DFT results

When tetragonal lithium molybdenum oxide (Li4MoO5) (I4) is calculated with r2SCAN+U, harmonic, the lowest optical phonon at Γ (negative if imaginary) by r2SCAN+U is 209 cm⁻¹, the highest phonon at Γ without the LO shift by r2SCAN+U is 781 cm⁻¹, the lowest phonon among the waves that double the cell (negative if imaginary) by r2SCAN+U is 95 cm⁻¹, the top of the phonon spectrum by r2SCAN+U is 869 cm⁻¹, the mean phonon frequency by r2SCAN+U is 392 cm⁻¹ and the ratio of the lowest phonon gap's upper edge to its lower (1 if there is no gap) by r2SCAN+U is 1.1.
When orthorhombic calcium copper oxide (Ca2Cu3O5) (Cmmm) (element: Ca) is calculated with harmonic phonons (r2SCAN+U, with PBEsol+U's Born charges), the lowest optical phonon at Γ (negative if imaginary) by r2SCAN+U is 40 cm⁻¹, the highest phonon at Γ without the LO shift by r2SCAN+U is 647 cm⁻¹, the lowest phonon among the waves that double the cell (negative if imaginary) by r2SCAN+U is 16 cm⁻¹, the most imaginary phonon (negative, or 0 if there is none) by r2SCAN+U is 0 cm⁻¹, the top of the phonon spectrum by r2SCAN+U is 684 cm⁻¹ and the mean phonon frequency by r2SCAN+U is 301 cm⁻¹.
We ran harmonic phonons (r2SCAN+U, with PBEsol+U's Born charges) on orthorhombic MnCaO3 and found that its lowest optical phonon at Γ (negative if imaginary) by r2SCAN+U is 152 cm⁻¹, its highest phonon at Γ without the LO shift by r2SCAN+U is 764 cm⁻¹, its lowest phonon among the waves that double the cell (negative if imaginary) by r2SCAN+U is 106 cm⁻¹, its most imaginary phonon (negative, or 0 if there is none) by r2SCAN+U is 0 cm⁻¹, its top of the phonon spectrum by r2SCAN+U is 772 cm⁻¹ and its mean phonon frequency by r2SCAN+U is 367 cm⁻¹.
When orthorhombic calcium copper oxide (CaCu2O2) (Pnma) (element: Ca) is calculated with r2SCAN+U, harmonic, the lowest optical phonon at Γ (negative if imaginary) by r2SCAN+U is 53 cm⁻¹, the highest phonon at Γ without the LO shift by r2SCAN+U is 632 cm⁻¹, the lowest phonon among the waves that double the cell (negative if imaginary) by r2SCAN+U is 38 cm⁻¹, the most imaginary phonon (negative, or 0 if there is none) by r2SCAN+U is 0 cm⁻¹, the top of the phonon spectrum by r2SCAN+U is 657 cm⁻¹ and the mean phonon frequency by r2SCAN+U is 271 cm⁻¹.
When orthorhombic magnesium manganese oxide (MgMnO3) (Pnma) is calculated with harmonic phonons (r2SCAN+U, with PBEsol+U's Born charges), the lowest optical phonon at Γ (negative if imaginary) by r2SCAN+U is 85 cm⁻¹, the highest phonon at Γ without the LO shift by r2SCAN+U is 752 cm⁻¹, the lowest phonon among the waves that double the cell (negative if imaginary) by r2SCAN+U is 106 cm⁻¹, the most imaginary phonon (negative, or 0 if there is none) by r2SCAN+U is 0 cm⁻¹, the top of the phonon spectrum by r2SCAN+U is 775 cm⁻¹ and the mean phonon frequency by r2SCAN+U is 407 cm⁻¹.
When tetragonal lithium copper oxide (LiCuO2) (I4_1/amd) is calculated with r2SCAN+U, harmonic, the lowest optical phonon at Γ (negative if imaginary) by r2SCAN+U is 198 cm⁻¹, the highest phonon at Γ without the LO shift by r2SCAN+U is 550 cm⁻¹, the lowest phonon among the waves that double the cell (negative if imaginary) by r2SCAN+U is 138 cm⁻¹, the most imaginary phonon (negative, or 0 if there is none) by r2SCAN+U is 0 cm⁻¹, the top of the phonon spectrum by r2SCAN+U is 583 cm⁻¹ and the mean phonon frequency by r2SCAN+U is 364 cm⁻¹.
Measurements on CaCuO2 (infinite-layer, P4/mmm) find a highest zone-centre phonon of 573 cm⁻¹ (film, 300 K, infrared reflectivity). We ran harmonic phonons (r2SCAN+U, with PBEsol+U's Born charges) on orthorhombic calcium copper oxide (CaCuO2) (Cmcm) (element: Ca) and found that its lowest optical phonon at Γ (negative if imaginary) by r2SCAN+U is 94 cm⁻¹, its highest phonon at Γ without the LO shift by r2SCAN+U is 648 cm⁻¹, its lowest phonon among the waves that double the cell (negative if imaginary) by r2SCAN+U is 32 cm⁻¹, its most imaginary phonon (negative, or 0 if there is none) by r2SCAN+U is 0 cm⁻¹, its top of the phonon spectrum by r2SCAN+U is 669 cm⁻¹ and its mean phonon frequency by r2SCAN+U is 306 cm⁻¹.
In experiments on VYO4 (I41/amd), the highest zone-centre phonon is 891 cm⁻¹ (powder, FT-Raman). When zircon-type VYO4 (element: V) is calculated with r2SCAN+U, harmonic, the lowest optical phonon at Γ (negative if imaginary) by r2SCAN+U is 92 cm⁻¹, the highest phonon at Γ without the LO shift by r2SCAN+U is 914 cm⁻¹, the lowest phonon among the waves that double the cell (negative if imaginary) by r2SCAN+U is 62 cm⁻¹, the most imaginary phonon (negative, or 0 if there is none) by r2SCAN+U is 0 cm⁻¹, the top of the phonon spectrum by r2SCAN+U is 971 cm⁻¹ and the mean phonon frequency by r2SCAN+U is 390 cm⁻¹.